Relaxed structures from a DFT study of interstitial Ag in GeO2 (P3121)

They can include metastable forms and reference structures, such as a clean host or a free molecule. Learned potentials proposed many of the starting structures, and made any amorphous part.

A periodic cell (AgGe54O108, charge +3), relaxed in r2SCAN:
163
Lattice="7.4813 -4.3193 -11.3487 0 8.6387 -11.3487 7.4813 4.3193 11.3487" pbc="T T T"
O 8.166 2.648 -17.453
Ge 6.515 2.438 -16.905
O 5.787 3.988 -16.511
O 3.664 5.65 -15.617
O 8.672 5.648 -15.61
O 6.264 1.395 -15.508
Ge 7.217 -0.023 -15.089
Ge 4.719 4.332 -15.143
Ge 9.74 4.34 -15.149
O 8.657 3.074 -14.528
O 11.094 7.417 -14.512
O 10.789 4.678 -13.757
O 5.729 4.685 -13.735
O 8.188 0.367 -13.639
Ge 6.325 6.289 -13.354
Ge 8.918 1.894 -13.274
Ge 11.457 6.227 -13.287
O 8.063 6.111 -12.989
O 5.568 1.669 -12.821
O 3.181 6.04 -12.776
O 5.667 6.894 -11.829
O 8.009 2.588 -11.74
O 10.535 6.596 -11.718
Ge 8.708 6.673 -11.481
Ge 6.192 2.197 -11.294
Ge 3.978 6.692 -11.337
O 10.48 3.711 -10.872
O 8.263 -0.427 -10.811
O 3.344 8.239 -10.811
O 8.372 8.207 -10.755
O 13.284 8.197 -10.838
O 5.936 3.821 -10.688
Ge 8.719 3.657 -10.402
O 8.411 5.375 -10.275
O 8.707 -3.066 -9.956
O 6.077 1.078 -9.97
Ag 11.084 5.499 -10.003
O 3.763 5.569 -9.994
O 13.703 5.559 -9.99
O 11.183 1.238 -9.921
Ge 7.2 -0.18 -9.428
Ge 4.776 4.279 -9.388
Ge 2.281 8.582 -9.442
Ge 7.241 8.628 -9.429
Ge 12.303 8.623 -9.448
O 6.166 -1.518 -8.966
O 8.32 2.831 -8.964
O 3.731 2.929 -8.988
O 1.227 7.247 -8.966
O 6.219 7.262 -8.997
O 11.338 7.159 -8.881
O 11.023 4.692 -8.225
O 8.167 0.244 -8.007
O 5.76 4.679 -7.988
O 3.245 8.942 -8.006
O 13.178 8.908 -7.96
O 8.22 8.987 -8.012
Ge 8.761 1.836 -7.552
Ge 6.352 -2.47 -7.485
Ge 3.859 1.897 -7.549
Ge 1.436 6.23 -7.535
Ge 6.386 6.264 -7.545
Ge 11.474 6.156 -7.297
O 10.475 1.753 -7.18
O 5.543 1.72 -7.07
O 3.114 5.981 -7.068
O 8.081 6.065 -7.1
O 8.033 -2.676 -7.036
O 13.158 5.994 -6.921
O 3.042 2.647 -6.175
O 8.018 2.622 -6.169
O 12.983 2.637 -6.199
O 5.526 -1.707 -6.138
O 10.526 -1.708 -6.133
O 5.581 6.973 -6.145
O 10.531 6.986 -6.102
Ge 3.843 -1.913 -5.663
Ge 8.846 -1.923 -5.658
Ge 1.38 2.399 -5.659
Ge 6.335 2.436 -5.665
Ge 11.303 2.388 -5.749
Ge 3.908 6.71 -5.667
Ge 8.822 6.75 -5.657
O 10.689 3.992 -5.303
O 3.236 -0.335 -5.187
O 8.225 -0.347 -5.18
O 5.746 4.016 -5.159
O 3.252 8.277 -5.195
O 8.234 8.329 -5.173
O 0.755 3.969 -5.136
O 6.159 1.387 -4.26
O 11.106 1.36 -4.32
O 8.653 5.665 -4.275
O 1.196 1.363 -4.241
O 3.701 5.707 -4.222
O 6.178 10.021 -4.2
Ge 9.7 4.312 -3.855
Ge 2.248 0.035 -3.771
Ge 7.196 0.05 -3.796
Ge 12.167 0.066 -3.771
Ge 4.743 4.362 -3.747
Ge 7.252 8.699 -3.749
O 6.102 -1.268 -3.363
O 3.692 3.038 -3.264
O 8.691 2.967 -3.348
O 11.173 7.301 -3.33
O 6.222 7.358 -3.26
O 8.709 11.644 -3.279
O 13.639 2.997 -3.239
O 10.746 4.646 -2.465
O 3.268 0.385 -2.373
O 8.195 0.376 -2.37
O 13.197 0.374 -2.37
O 8.294 9.024 -2.359
O 5.733 4.741 -2.327
Ge 11.348 6.213 -1.965
Ge 3.909 1.948 -1.89
Ge 8.877 1.94 -1.92
Ge 13.871 1.915 -1.857
Ge 6.437 6.289 -1.883
Ge 8.985 10.578 -1.907
O 0.585 1.683 -1.396
O 5.586 1.712 -1.417
O 10.544 1.658 -1.422
O 3.063 5.939 -1.371
O 8.093 6.028 -1.372
O 5.603 10.308 -1.35
O 3.094 2.621 -0.47
O 8.082 2.645 -0.507
O 10.626 6.865 -0.49
O 5.568 7.01 -0.485
O 8.181 11.243 -0.467
O 13.041 2.559 -0.433
Ge 1.431 2.336 0.014
Ge 11.354 2.313 0.005
Ge 6.412 2.391 -0.015
Ge 3.975 6.531 0.013
Ge 8.947 6.681 0.031
Ge 6.526 10.993 0.005
O 5.764 3.938 0.525
O 10.746 3.871 0.531
O 8.339 8.257 0.532
O 11.143 1.169 1.359
O 6.225 1.297 1.363
O 8.726 5.625 1.423
Ge 4.755 4.22 1.945
Ge 9.725 4.265 1.919
Ge 7.304 8.578 1.924
O 3.691 2.909 2.41
O 8.658 2.951 2.391
O 6.22 7.262 2.36
O 5.725 4.649 3.348
O 10.726 4.64 3.327
O 8.231 8.99 3.364
Ge 3.866 1.873 3.836
Ge 8.831 1.929 3.825
Ge 6.366 6.227 3.792
O 5.543 1.666 4.325
O 10.512 1.691 4.291
O 8.031 6.013 4.301
O 8.017 2.647 5.215
Ge 6.347 2.408 5.712
O 5.676 3.963 6.185

A periodic cell (AgGe24O48, charge +1), relaxed in r2SCAN:
73
Lattice="-4.9875 -8.6387 0 -9.9751 0 0 0 0 -11.3487" pbc="T T T"
Ge -13.494 -6.3 -11.269
Ge -8.534 -6.253 -11.336
Ge -1.182 -1.918 -11.298
O -9.136 -4.667 -10.858
O -4.252 -4.747 -10.894
O -6.827 -0.432 -10.888
O -1.812 -0.355 -10.807
O -8.829 -7.31 -9.964
O -11.312 -3.06 -9.969
O -6.328 -3.059 -9.983
O -13.724 -7.311 -9.848
Ge -10.219 -4.353 -9.487
Ge -5.271 -4.378 -9.496
Ge -7.81 -8.637 -9.404
Ge -7.763 -0.08 -9.433
O -11.246 -5.716 -9.043
O -6.309 -5.707 -8.99
O -3.886 -1.331 -8.976
O -8.824 -1.388 -8.935
O -11.684 -8.366 -8.068
O -4.257 -4.005 -8.098
O -6.808 -8.272 -8
O -9.276 -4.008 -8.031
Ge -11.063 -6.778 -7.648
Ge -3.657 -2.429 -7.609
Ge -6.147 -6.705 -7.539
Ge -8.634 -2.445 -7.533
O -1.953 -2.567 -7.187
O -9.397 -6.988 -7.106
O -4.481 -7.004 -7.054
O -6.962 -2.701 -7.05
O -11.864 -6.084 -6.234
O -6.973 -5.939 -6.166
O -4.436 -1.8 -6.154
O -9.456 -1.746 -6.131
Ge -1.195 -1.871 -5.761
Ge -13.53 -6.308 -5.732
Ge -8.655 -6.217 -5.714
Ge -6.106 -2.036 -5.659
O -4.092 -4.695 -5.261
O -9.333 -4.664 -5.158
O -6.7 -0.459 -5.163
O -1.776 -0.299 -5.223
O -11.508 -2.941 -4.379
O -13.68 -7.295 -4.281
O -6.245 -3.156 -4.278
O -8.746 -7.22 -4.244
Ge -10.489 -4.251 -3.862
Ge -12.666 -8.633 -3.778
Ge -7.751 -8.617 -3.798
Ge -5.04 -4.371 -3.828
O -5.917 -5.844 -3.304
O -11.377 -5.651 -3.297
O -3.842 -1.276 -3.303
O -8.819 -1.244 -3.288
Ag -7.888 -5.045 -2.895
O -11.627 -8.286 -2.388
O -6.718 -8.339 -2.381
O -4.148 -3.948 -2.383
O -9.557 -3.747 -2.402
Ge -11.069 -6.694 -1.892
Ge -8.734 -2.251 -1.859
Ge -3.628 -2.336 -1.902
Ge -5.924 -6.878 -1.826
O -9.353 -6.804 -1.47
O -7.078 -2.679 -1.414
O -1.962 -2.544 -1.401
O -4.284 -7.122 -1.302
O -6.851 -6.06 -0.54
O -11.84 -6.028 -0.454
O -4.523 -1.709 -0.524
O -9.489 -1.6 -0.422
Ge -6.186 -1.994 -0.032

A periodic cell (AgGe54O108, charge +1), relaxed in r2SCAN:
163
Lattice="7.4813 -4.3193 -11.3487 0 8.6387 -11.3487 7.4813 4.3193 11.3487" pbc="T T T"
O 8.034 2.539 -17.43
Ge 6.343 2.349 -16.978
O 5.741 3.931 -16.502
O 6.161 1.275 -15.59
O 8.66 5.621 -15.609
O 3.707 5.65 -15.595
Ge 7.233 -0.043 -15.13
Ge 4.726 4.305 -15.104
Ge 9.702 4.278 -15.146
O 11.18 7.264 -14.662
O 8.679 2.94 -14.644
O 6.176 7.332 -14.597
O 10.724 4.63 -13.751
O 8.248 0.314 -13.729
O 5.72 4.686 -13.695
Ge 11.383 6.19 -13.277
Ge 8.884 1.883 -13.244
Ge 6.332 6.259 -13.204
O 5.571 1.662 -12.754
O 3.013 5.868 -12.787
O 8.003 6 -12.73
O 10.575 6.868 -11.861
O 8.072 2.581 -11.839
O 5.434 6.948 -11.828
Ge 6.399 2.347 -11.354
Ge 3.784 6.525 -11.36
Ge 8.91 6.64 -11.364
O 8.28 -0.41 -10.857
O 5.763 3.914 -10.856
O 10.737 3.902 -10.858
O 8.335 8.237 -10.888
O 13.244 8.199 -10.855
O 2.947 8.017 -10.843
O 8.601 -3.034 -9.957
O 8.693 5.607 -9.951
O 6.217 1.292 -9.949
O 11.181 1.265 -9.949
O 3.664 5.539 -9.918
O 13.637 5.554 -9.943
Ge 7.256 -0.038 -9.458
Ge 9.732 4.272 -9.453
Ge 12.234 8.59 -9.46
Ge 4.76 4.243 -9.443
Ge 2.009 8.525 -9.393
Ge 7.421 8.626 -9.447
O 6.198 -1.358 -8.972
O 8.693 2.94 -8.968
O 11.183 7.265 -8.976
O 6.23 7.407 -8.98
O 3.73 2.915 -8.946
O 0.996 7.218 -8.864
O 8.273 0.315 -8.058
O 10.739 4.646 -8.053
O 5.767 4.708 -8.076
O 3.169 8.952 -8.106
O 13.233 8.971 -8.054
O 8.375 8.964 -8.019
Ge 6.374 -2.415 -7.57
Ge 8.892 1.888 -7.563
Ge 11.372 6.215 -7.568
Ge 6.377 6.285 -7.603
Ge 3.913 1.876 -7.53
Ge 1.32 6.135 -7.49
O 8.051 -2.663 -7.081
O 5.593 1.667 -7.055
O 10.568 1.655 -7.078
O 3.026 5.984 -7.09
O 8.046 6.029 -7.112
O 13.042 5.988 -7.06
O 5.506 10.238 -7.081
O 10.504 -1.709 -6.172
O 8.079 2.594 -6.163
O 13.066 2.58 -6.15
O 10.552 6.925 -6.173
O 5.527 6.957 -6.211
O 5.601 -1.715 -6.142
O 3.084 2.59 -6.146
Ge 8.832 -1.96 -5.662
Ge 1.411 2.347 -5.656
Ge 6.409 2.377 -5.66
Ge 11.386 2.356 -5.677
Ge 3.864 6.691 -5.703
Ge 8.873 6.699 -5.703
Ge 3.928 -1.934 -5.643
O 3.277 -0.372 -5.166
O 8.225 -0.385 -5.171
O 0.767 3.918 -5.185
O 10.78 3.943 -5.217
O 5.767 3.951 -5.198
O 3.217 8.256 -5.22
O 8.218 8.255 -5.211
O 11.188 1.297 -4.274
O 3.705 5.644 -4.288
O 8.69 5.634 -4.305
O 6.167 9.936 -4.292
O 1.24 1.31 -4.236
O 6.207 1.343 -4.238
Ge 7.239 0 -3.756
Ge 12.227 -0.046 -3.802
Ge 4.765 4.331 -3.797
Ge 9.759 4.322 -3.829
Ge 7.194 8.591 -3.815
Ge 2.282 -0.022 -3.748
O 8.749 2.951 -3.376
O 13.68 2.933 -3.308
O 3.713 3.007 -3.287
O 6.168 7.251 -3.316
O 11.173 7.283 -3.285
O 8.702 11.618 -3.271
O 13.257 0.3 -2.407
O 3.346 0.351 -2.377
O 8.27 0.373 -2.368
O 5.764 4.656 -2.376
O 10.739 4.658 -2.398
O 8.194 8.946 -2.407
Ge 8.992 1.926 -1.968
Ge 3.953 1.939 -1.92
Ge 13.887 1.867 -1.919
Ge 6.388 6.232 -1.888
Ge 11.378 6.218 -1.89
Ge 8.824 10.505 -1.909
O 0.609 1.646 -1.443
O 5.627 1.733 -1.351
O 10.641 1.659 -1.429
O 3.075 5.952 -1.4
O 8.06 5.985 -1.403
O 5.567 10.259 -1.422
O 8.217 2.748 -0.595
O 3.093 2.485 -0.454
O 13.113 2.557 -0.487
O 5.561 6.914 -0.486
O 10.563 6.907 -0.481
O 8.031 11.166 -0.478
Ge 6.579 2.525 -0.065
Ge 1.376 2.333 -0.019
Ge 11.433 2.352 -0.003
Ge 3.889 6.657 0
Ge 8.89 6.66 0.003
Ge 6.355 10.935 0.007
O 10.819 3.926 0.485
O 5.812 3.994 0.499
O 8.246 8.219 0.502
Ag 4.488 0.868 0.944
O 11.206 1.29 1.388
O 6.548 1.458 1.385
O 8.724 5.589 1.397
Ge 4.776 4.296 1.91
Ge 9.799 4.284 1.883
Ge 7.212 8.554 1.894
O 3.786 2.885 2.343
O 8.762 2.947 2.368
O 6.195 7.202 2.377
O 5.754 4.617 3.334
O 10.777 4.629 3.313
O 8.208 8.893 3.32
Ge 3.827 1.867 3.81
Ge 8.937 1.931 3.8
Ge 6.404 6.187 3.81
O 10.601 1.696 4.298
O 8.077 5.948 4.298
O 8.034 2.594 5.161
Ge 6.362 2.334 5.639
O 5.729 3.902 6.127

A periodic cell (AgGe54O108, charge +2, atomic moments summing to 0.9 μB), relaxed in r2SCAN:
163
Lattice="7.4813 -4.3193 -11.3487 0 8.6387 -11.3487 7.4813 4.3193 11.3487" pbc="T T T"
O 8.023 2.555 -17.433
Ge 6.331 2.364 -16.973
O 5.74 3.948 -16.487
O 6.147 1.291 -15.586
O 8.674 5.638 -15.619
O 3.712 5.676 -15.591
Ge 9.702 4.285 -15.153
Ge 7.219 -0.027 -15.13
Ge 4.716 4.32 -15.097
O 11.182 7.276 -14.673
O 8.67 2.956 -14.646
O 6.167 7.359 -14.594
O 10.73 4.642 -13.763
O 8.236 0.329 -13.729
O 5.69 4.716 -13.673
Ge 11.392 6.201 -13.29
Ge 8.869 1.899 -13.245
Ge 6.317 6.287 -13.205
O 5.557 1.678 -12.755
O 2.958 5.859 -12.84
O 7.979 6.044 -12.71
O 10.584 6.883 -11.874
O 8.058 2.605 -11.842
O 5.368 6.966 -11.831
Ge 8.83 -1.973 -11.352
Ge 6.386 2.364 -11.358
Ge 3.723 6.455 -11.406
Ge 8.928 6.659 -11.362
O 5.736 3.93 -10.86
O 10.721 3.922 -10.859
O 8.367 8.269 -10.872
O 8.276 -0.392 -10.845
O 3.001 8.046 -10.848
O 13.253 8.219 -10.848
O 11.164 1.275 -9.961
O 8.565 -3.033 -9.944
O 6.205 1.315 -9.948
O 3.619 5.527 -9.934
O 8.691 5.636 -9.947
O 13.64 5.574 -9.939
Ge 7.243 -0.013 -9.452
Ge 12.236 8.606 -9.455
Ge 4.732 4.236 -9.445
Ge 9.722 4.29 -9.449
Ge 1.993 8.55 -9.396
Ge 7.511 8.642 -9.401
O 6.197 -1.344 -8.969
O 8.678 2.962 -8.964
O 11.179 7.283 -8.977
O 6.246 7.472 -8.976
O 3.71 2.914 -8.933
O 1.03 7.226 -8.855
O 3.355 8.974 -8.302
O 8.268 0.333 -8.056
O 10.73 4.665 -8.052
O 5.739 4.75 -8.096
O 13.241 8.981 -8.051
O 8.409 9.006 -7.965
Ge 6.387 -2.407 -7.573
Ge 8.884 1.908 -7.561
Ge 11.366 6.232 -7.568
Ge 6.359 6.311 -7.602
Ge 3.896 1.873 -7.516
Ge 1.31 6.125 -7.473
O 8.073 -2.67 -7.103
O 10.559 1.67 -7.077
O 3.021 5.988 -7.089
O 13.034 6.007 -7.058
O 8.033 6.069 -7.134
O 5.555 10.256 -7.087
O 5.577 1.667 -7.044
O 10.517 -1.73 -6.219
O 8.067 2.608 -6.16
O 10.539 6.947 -6.179
O 5.506 6.978 -6.213
O 5.638 -1.703 -6.132
O 3.07 2.593 -6.134
O 13.058 2.589 -6.148
Ge 8.847 -1.959 -5.681
Ge 1.39 2.36 -5.656
Ge 6.401 2.379 -5.653
Ge 11.377 2.373 -5.676
Ge 3.853 6.674 -5.686
Ge 8.863 6.715 -5.709
Ge 3.963 -1.909 -5.633
O 3.285 -0.355 -5.164
O 8.244 -0.383 -5.185
O 0.756 3.933 -5.185
O 5.743 3.946 -5.187
O 10.771 3.961 -5.221
O 3.196 8.247 -5.24
O 8.191 8.263 -5.215
O 11.178 1.312 -4.273
O 3.69 5.627 -4.273
O 8.673 5.642 -4.319
O 6.146 9.936 -4.294
O 1.226 1.32 -4.235
O 6.222 1.355 -4.218
Ge 2.255 -0.025 -3.767
Ge 7.256 0.001 -3.772
Ge 12.224 -0.025 -3.801
Ge 4.755 4.317 -3.776
Ge 9.749 4.338 -3.834
Ge 7.153 8.571 -3.825
O 8.739 2.968 -3.374
O 13.672 2.944 -3.309
O 6.137 7.224 -3.326
O 11.158 7.305 -3.279
O 8.657 11.622 -3.3
O 3.721 2.985 -3.239
O 3.303 0.317 -2.371
O 13.252 0.311 -2.403
O 8.266 0.378 -2.369
O 5.757 4.631 -2.354
O 10.724 4.674 -2.4
O 8.142 8.937 -2.41
Ge 9.003 1.928 -1.984
Ge 3.889 1.899 -1.883
Ge 13.878 1.882 -1.919
Ge 6.372 6.223 -1.884
Ge 11.363 6.231 -1.89
Ge 8.759 10.505 -1.945
O 0.6 1.658 -1.435
O 10.642 1.668 -1.424
O 3.059 5.964 -1.401
O 8.045 5.981 -1.406
O 5.575 10.28 -1.424
O 5.513 1.582 -1.156
O 8.189 2.721 -0.603
O 13.112 2.572 -0.482
O 5.547 6.92 -0.489
O 10.546 6.918 -0.481
O 8.039 11.177 -0.477
O 3.079 2.411 -0.388
Ge 6.561 2.549 -0.062
Ge 11.434 2.364 0.002
Ge 3.871 6.678 -0.006
Ge 8.873 6.664 -0.002
Ge 6.353 10.954 0.012
O 10.796 3.932 0.481
O 5.827 4.025 0.487
O 8.233 8.226 0.499
Ag 4.716 0.471 0.945
O 11.203 1.302 1.392
O 6.494 1.424 1.39
O 8.699 5.59 1.39
Ge 4.775 4.324 1.895
Ge 9.781 4.295 1.879
Ge 7.198 8.557 1.89
O 3.854 2.858 2.278
O 8.745 2.945 2.368
O 6.179 7.207 2.373
O 5.745 4.628 3.326
O 10.753 4.631 3.315
O 8.196 8.896 3.316
Ge 3.892 1.901 3.773
Ge 8.967 1.986 3.836
Ge 6.394 6.2 3.81
O 10.633 1.736 4.302
O 8.067 5.956 4.295
O 8.05 2.633 5.191
Ge 6.375 2.354 5.658
O 5.724 3.917 6.126

A periodic cell (AgGe54O108, charge +1), relaxed in r2SCAN:
163
Lattice="7.4813 -4.3193 -11.3487 0 8.6387 -11.3487 7.4813 4.3193 11.3487" pbc="T T T"
O 8.022 2.644 -17.5
Ge 6.339 2.417 -17.034
O 5.695 3.973 -16.532
O 6.141 1.36 -15.634
O 3.636 5.657 -15.615
O 8.684 5.666 -15.578
Ge 7.162 0.009 -15.163
Ge 4.678 4.322 -15.131
Ge 9.743 4.352 -15.091
O 8.693 3.03 -14.611
O 6.141 7.303 -14.642
O 8.157 0.369 -13.751
O 5.689 4.677 -13.727
O 10.794 4.799 -13.72
Ge 11.248 6.446 -13.256
Ge 8.79 1.923 -13.246
Ge 6.32 6.244 -13.242
O 5.501 1.707 -12.745
O 2.994 5.989 -12.745
O 7.995 6.009 -12.742
O 12.962 6.415 -12.735
O 7.998 2.628 -11.837
O 5.498 6.93 -11.837
O 10.45 7.034 -11.815
Ge 8.815 -1.934 -11.345
Ge 11.254 2.2 -11.322
Ge 6.322 2.394 -11.34
Ge 3.827 6.694 -11.345
Ge 8.783 6.718 -11.333
Ge 13.876 6.956 -11.278
O 8.191 -0.361 -10.862
O 10.793 3.846 -10.861
O 5.688 3.961 -10.857
O 3.21 8.269 -10.858
O 8.147 8.271 -10.832
O 13.248 8.484 -10.747
O 8.69 5.611 -9.968
O 13.65 5.733 -9.999
O 8.641 -2.988 -9.937
O 11.073 1.218 -9.889
O 6.143 1.336 -9.94
O 3.624 5.638 -9.944
Ge 7.184 0.003 -9.456
Ge 4.677 4.314 -9.453
Ge 9.742 4.29 -9.489
Ge 2.206 8.642 -9.454
Ge 7.155 8.631 -9.417
Ge 12.143 8.747 -9.377
O 3.636 2.98 -8.967
O 8.684 2.974 -9.001
O 1.151 7.313 -8.97
O 11.156 7.347 -8.979
O 6.151 -1.328 -8.946
O 6.136 7.278 -8.945
O 8.207 0.356 -8.061
O 5.694 4.663 -8.051
O 10.745 4.694 -8.095
O 3.2 8.958 -8.027
O 8.187 8.995 -8.033
O 13.156 9.049 -7.971
Ge 3.833 1.921 -7.565
Ge 8.847 1.923 -7.59
Ge 1.367 6.281 -7.551
Ge 11.343 6.269 -7.588
Ge 6.349 -2.347 -7.517
Ge 6.337 6.219 -7.547
O 5.51 1.654 -7.103
O 10.523 1.714 -7.098
O 3.032 6.02 -7.055
O 8.02 5.991 -7.082
O 13.02 6.041 -7.102
O 8.02 -2.616 -7.039
O 3.014 2.621 -6.162
O 8.019 2.616 -6.192
O 13.005 2.656 -6.184
O 10.514 6.937 -6.177
O 5.509 -1.655 -6.129
O 10.523 -1.715 -6.132
O 5.538 6.914 -6.129
Ge 3.831 -1.923 -5.668
Ge 6.348 2.347 -5.714
Ge 1.335 2.389 -5.684
Ge 11.326 2.443 -5.708
Ge 8.848 6.673 -5.683
Ge 8.848 -1.922 -5.642
Ge 3.86 6.688 -5.643
O 5.674 3.909 -5.259
O 3.183 -0.357 -5.195
O 8.205 -0.355 -5.173
O 0.708 3.961 -5.201
O 10.681 4 -5.207
O 8.22 8.244 -5.171
O 3.264 8.265 -5.137
O 1.119 1.325 -4.288
O 6.15 1.328 -4.285
O 11.141 1.402 -4.298
O 3.672 5.61 -4.252
O 8.633 5.643 -4.263
O 6.115 9.896 -4.26
Ge 4.659 4.21 -3.853
Ge 2.162 -0.006 -3.803
Ge 7.183 -0.003 -3.776
Ge 12.18 0.079 -3.808
Ge 9.689 4.314 -3.778
Ge 7.182 8.572 -3.799
O 11.069 -1.21 -3.339
O 3.606 2.914 -3.315
O 8.641 2.988 -3.294
O 13.595 3.012 -3.308
O 11.107 7.318 -3.29
O 8.61 11.6 -3.331
O 6.17 7.217 -3.238
O 5.759 4.472 -2.478
O 3.151 0.321 -2.375
O 8.19 0.36 -2.371
O 13.146 0.425 -2.373
O 10.695 4.687 -2.376
O 8.08 9.034 -2.328
Ge 6.395 6 -1.953
Ge 3.81 1.88 -1.891
Ge 8.813 1.933 -1.886
Ge 13.784 1.992 -1.88
Ge 11.311 6.261 -1.888
Ge 8.82 10.592 -1.904
O 5.482 1.626 -1.403
O 0.489 1.709 -1.392
O 10.485 1.711 -1.385
O 2.977 5.931 -1.416
O 8.051 5.926 -1.394
Ag 5.839 8.641 -0.956
O 3.006 2.605 -0.496
O 7.967 2.61 -0.49
O 12.964 2.69 -0.481
O 5.487 6.551 -0.495
O 10.478 6.964 -0.488
O 8.049 11.348 -0.493
Ge 6.299 2.328 -0.005
Ge 11.292 2.437 0.006
Ge 8.822 6.681 0.018
O 8.084 8.241 0.44
O 5.656 3.894 0.484
O 10.632 3.995 0.49
O 6.109 1.311 1.426
O 11.09 1.404 1.432
O 8.609 5.673 1.444
Ge 4.697 4.242 1.924
Ge 9.644 4.323 1.919
Ge 7.184 8.7 1.91
O 3.655 2.922 2.417
O 8.601 2.992 2.405
O 6.118 7.378 2.375
O 5.721 4.696 3.284
O 10.668 4.674 3.309
O 8.223 9.03 3.282
Ge 3.842 1.877 3.824
Ge 8.815 1.928 3.8
Ge 6.329 6.279 3.756
O 8 6.04 4.246
O 5.521 1.661 4.299
O 10.494 1.694 4.278
O 7.999 2.594 5.219
Ge 6.327 2.357 5.708
O 5.718 3.94 6.179

A periodic cell (AgGe24O48, charge +1), relaxed in r2SCAN with forces of up to 0.20 eV/Å left:
73
Lattice="-4.9875 -8.6387 0 -9.9751 0 0 0 0 -11.3487" pbc="T T T"
Ge -8.578 -6.24 -11.325
Ge -6.061 -1.906 -11.322
O -4.234 -4.705 -10.956
O -9.17 -4.638 -10.881
O -6.663 -0.33 -10.824
O -1.787 -0.293 -10.827
O -11.321 -2.906 -10.002
O -8.828 -7.286 -9.913
O -13.661 -7.239 -9.891
O -6.224 -2.977 -9.924
Ge -10.252 -4.221 -9.558
Ge -5.221 -4.368 -9.538
Ge -12.62 -8.571 -9.404
Ge -7.779 -8.612 -9.411
O -11.316 -5.545 -9.081
O -6.27 -5.671 -8.994
O -8.696 -1.244 -8.925
O -3.84 -1.286 -8.835
O -4.128 -4.085 -8.169
O -9.349 -3.878 -8.084
O -6.795 -8.227 -7.989
O -11.565 -8.137 -8.036
Ge -6.045 -6.688 -7.573
Ge -11.057 -6.486 -7.633
Ge -3.573 -2.533 -7.602
Ge -8.649 -2.359 -7.569
O -4.38 -6.987 -7.087
O -9.341 -6.561 -7.102
O -7.011 -2.804 -7.09
O -1.91 -2.617 -7.064
Ag -9.559 -8.593 -6.215
O -11.871 -5.94 -6.174
O -6.783 -5.902 -6.154
O -9.425 -1.648 -6.15
O -4.506 -2.132 -6.122
Ge -13.53 -6.29 -5.688
Ge -8.45 -5.989 -5.638
Ge -6.223 -2.269 -5.627
Ge -1.117 -1.907 -5.649
O -4.206 -4.751 -5.152
O -6.695 -0.618 -5.167
O -1.771 -0.339 -5.175
O -9.122 -4.475 -5.1
O -13.657 -7.373 -4.307
O -8.698 -7.203 -4.339
O -6.394 -3.243 -4.194
O -11.306 -2.959 -4.249
Ge -7.678 -0.08 -3.778
Ge -7.705 -8.566 -3.737
Ge -5.195 -4.452 -3.725
Ge -10.227 -4.244 -3.721
O -11.185 -5.671 -3.349
O -8.763 -1.357 -3.259
O -3.826 -1.238 -3.314
O -6.191 -5.81 -3.245
O -11.611 -8.3 -2.427
O -4.196 -3.932 -2.378
O -6.726 -8.324 -2.298
O -9.261 -3.928 -2.285
Ge -11.018 -6.716 -1.931
Ge -3.611 -2.334 -1.93
Ge -6.046 -6.782 -1.78
Ge -8.59 -2.369 -1.817
O -1.926 -2.538 -1.459
O -9.348 -6.932 -1.411
O -6.911 -2.596 -1.357
O -4.366 -7.047 -1.346
O -11.844 -6 -0.543
O -4.393 -1.68 -0.486
O -9.423 -1.625 -0.45
O -6.886 -6.026 -0.428
Ge -13.495 -6.264 -0.005
Ge -1.147 -1.833 -0.044

A periodic cell (AgGe24O48, charge +3), relaxed in r2SCAN with forces of up to 0.28 eV/Å left:
73
Lattice="-4.9875 -8.6387 0 -9.9751 0 0 0 0 -11.3487" pbc="T T T"
Ge -11.059 -1.947 -11.303
Ge -8.641 -6.25 -11.247
Ge -6.009 -2.092 -11.214
O -4.627 -4.391 -10.979
O -1.759 -0.381 -10.859
O -9.224 -4.671 -10.795
O -6.543 -0.481 -10.607
O -13.309 -7.323 -10.343
O -8.846 -7.382 -9.923
O -11.322 -3.014 -9.922
O -6.41 -2.973 -9.745
Ge -2.8 -0.087 -9.461
Ge -5.382 -4.367 -9.359
Ge -10.26 -4.311 -9.396
Ge -7.787 -0.056 -9.322
O -11.192 -5.755 -9.001
O -6.368 -5.758 -8.958
O -3.847 -1.429 -9.013
O -8.867 -1.348 -8.894
O -4.233 -4.068 -8.062
O -6.817 -8.362 -8.026
O -9.285 -3.975 -7.965
O -11.787 -8.3 -7.928
Ge -3.628 -2.471 -7.603
Ge -6.199 -6.799 -7.526
Ge -11.126 -6.72 -7.524
Ge -8.628 -2.416 -7.48
O -4.494 -6.967 -7.115
O -1.944 -2.666 -7.112
O -6.973 -2.748 -6.986
O -9.485 -6.987 -6.907
O -11.977 -5.97 -6.18
O -4.415 -1.783 -6.177
O -6.956 -6.12 -6.063
O -9.455 -1.639 -6.118
Ge -1.181 -1.866 -5.751
Ge -3.664 -6.285 -5.711
Ge -6.079 -1.995 -5.665
Ge -8.65 -6.123 -5.646
O -1.896 -0.296 -5.283
O -6.728 -0.413 -5.247
O -4.247 -4.72 -5.125
O -9.095 -4.517 -5.138
O -13.817 -7.371 -4.322
O -11.302 -2.817 -4.252
O -6.203 -2.935 -4.156
O -8.918 -7.262 -4.062
Ge -7.773 -0.063 -3.878
Ge -5.292 -4.37 -3.772
Ge -10.178 -4.076 -3.793
Ge -2.788 -0.087 -3.809
O -11.112 -5.558 -3.48
O -6.41 -5.629 -3.292
O -3.873 -1.369 -3.29
O -8.75 -1.327 -3.179
Ge -10.352 -6.976 -2.84
O -11.558 -8.219 -2.628
O -6.831 -8.332 -2.381
O -4.184 -4.034 -2.264
O -9.209 -3.92 -2.334
Ge -6.212 -6.753 -1.941
Ge -8.529 -2.389 -1.779
Ge -3.575 -2.333 -1.843
O -4.508 -6.781 -1.498
O -1.913 -2.626 -1.389
O -6.854 -2.641 -1.309
O -9.789 -7.02 -1.131
Ge -3.795 -5.321 -0.841
O -12.037 -5.461 -0.71
O -7.063 -6.039 -0.585
O -4.414 -1.639 -0.47
O -9.375 -1.698 -0.396
Ag -11.644 -7.274 -0.07
